tetragonal Ni3P: theory against experiment

Bulk modulus: calculated: r²SCANh 229 GPa; HSEsol 224 GPa; PBEsol 230 GPa; PBE 202 GPa; RPA, on the r²SCAN structure 202 GPa; revPBE+D3 220 GPa; HSE06+D3 223 GPa; PBE+U 165 GPa; r²SCAN, Reuss's bound at 300 K 208 GPa; PET-OMat, Reuss's bound at 300 K, on a structure that the potential relaxed and DFT didn't 197 GPa; r2SCAN 221 GPa; LDA 249 GPa; r²SCAN+D3 228 GPa; HSE06 202 GPa | experiment: 195 GPa (schreibersite, 298 K, isothermal, 3rd-order Birch-Murnaghan fit, powder and single-crystal data combined, synchrotron XRD compression)
Thermal expansion at 300 K: calculated: r2SCAN 11.8 10⁻⁶/K | experiment: 12.65 10⁻⁶/K (300 to 1073 K)
Volume: calculated: LDA 10.24 Å³/atom; PBE0 10.53 Å³/atom; PBEsol, at 300 K with vibrations, on the crystal relaxed again in that 10.67 Å³/atom; HSE06 10.8 Å³/atom; r²SCAN0 10.62 Å³/atom; MACE-MPA-0 (machine-learned potential) 10.97 Å³/atom; r2SCAN 10.63 Å³/atom; B3LYP 11.08 Å³/atom; PET-OMATPES (a learned potential that was trained on r²SCAN), at its own relaxed structure and not DFT's 10.62 Å³/atom; r²SCAN-L 10.91 Å³/atom; PBEsol 10.55 Å³/atom; vdW-DF3-opt2 10.81 Å³/atom; PBE 10.99 Å³/atom; BLYP 11.61 Å³/atom | experiment: 10.98 Å³/atom (diffraction)